When Al6AsSb5 (space group Cm) is calculated with PBE+D3, the atomic volume is 28.7 Å³/atom.
We ran PET-MAD-S 1.6 (machine-learned potential) on NbSiC2 (space group P63mc) and found that its atomic volume is 12.3 Å³/atom.
We ran PET-OMAD-S+D3(BJ) (machine-learned potential) on Ga1 In1 Se2 (space group No. 156) (biaxially strained by +1.5% in the (0001) plane) and found that its atomic volume is 25.7 Å³/atom.
We ran MACE-MPA-0 (machine-learned potential) on Co1 Fe2 Ni4 Pd1 (space group No. 12) and found that its atomic volume is 11.9 Å³/atom.
We ran PET-OMAD-S (machine-learned potential) on O9 Pb3 Ti1 Zr2 (space group No. 65) (at 12 GPa) and found that its atomic volume is 12.7 Å³/atom.
We ran GGA-PBE on Al1 Sb2 Sc1 (space group No. 156) and found that its atomic volume is 33.2 Å³/atom.
When As1 Ga3 P1 Sb1 (space group No. 44) is calculated with GGA-PBEsol, the atomic volume is 23.6 Å³/atom.
We ran GGA-PBEsol on potassium stannate (space group No. 62) (biaxially strained by +3% in the (100) plane) and found that its atomic volume is 18.2 Å³/atom. Measurements on unstrained K2SnO3 (Pnma) find a volume of 17.66 Å³/atom (diffraction).
When Cd2 Hg2 S3 Se1 (space group No. 156) (biaxially strained by -0.5% in the (11-20) plane) is calculated with DFT-LDA, the atomic volume is 25.3 Å³/atom.
When HZO (space group No. 88) (biaxially strained by +1.5% in the (001) plane) is calculated with SevenNet-l3i5 (machine-learned potential), the atomic volume is 11.8 Å³/atom.
We ran PET-OMat-S (machine-learned potential) on AuCu3-type lanthanum tristannide and found that its atomic volume is 27.9 Å³/atom. Experiment gives LaSn3 (Pm-3m) a volume of 27.34 Å³/atom (diffraction).
When CdI2-type vanadium(II) chloride (space group No. 164) is calculated with rVV10 (remark: not the ground state), the atomic volume is 21.7 Å³/atom.
We ran r²SCAN on Ge7 Si1 (space group No. 8) (biaxially strained by +2% in the (010) plane) and found that its atomic volume is 23.2 Å³/atom.
When As4 Cr1 Na6 (space group No. 186) is calculated with GGA-PBE, the atomic volume is 24.8 Å³/atom.
We ran GGA-PBEsol on C2 Ta1 Ti1 (space group No. 166) and found that its atomic volume is 10.5 Å³/atom.
When Mo6 Ta1 Ti1 (space group No. 123) (ε_[100] = +3%, uniaxial) is calculated with SevenNet-l3i5 (machine-learned potential), the atomic volume is 16.2 Å³/atom.
When Nb1 O8 Ru3 (space group No. 65) is calculated with GGA-PBE, the atomic volume is 11.0 Å³/atom.
We ran GGA-PBEsol on In2 La1 O6 P1 (space group No. 164) and found that its atomic volume is 14.1 Å³/atom.
We ran PET-OMat-S (machine-learned potential) on Ge1 Ni3 Pt3 Si2 (space group No. 174) and found that its atomic volume is 13.2 Å³/atom.
When Mg1 Na2 Sn1 (space group No. 194) (biaxially strained by -1.5% in the (0001) plane) is calculated with GGA-PBEsol, the atomic volume is 26.5 Å³/atom. As measured, unstrained Mg1 Na2 Sn1 (P63/mmc) has a volume of 27.85 Å³/atom (293 K, diffraction).
We ran GGA-PBE on RuCoVSi6 (space group I4mm) and found that its atomic volume is 14.2 Å³/atom.
When marcasite-type iron diselenide (space group No. 58) (ε_[001] = +1.5%, uniaxial) is calculated with MACE-MPA-0 (machine-learned potential), the atomic volume is 16.5 Å³/atom. In experiments on unstrained FeSe2 (Pnnm), the volume is 16.58 Å³/atom (diffraction).
When rock-salt TlCl (space group Fm-3m) is calculated with GGA-PBE, the atomic volume is 35.2 Å³/atom. As measured, TlCl (Pm-3m) has a volume of 29.68 Å³/atom (diffraction).
We ran revPBE on cubic CsO<sub>4</sub>Cl (biaxially strained by +1.2% in the (111) plane) and found that its atomic volume is 23.4 Å³/atom. Measurements on unstrained CsO4Cl (F-43m) find a volume of 21.01 Å³/atom (diffraction).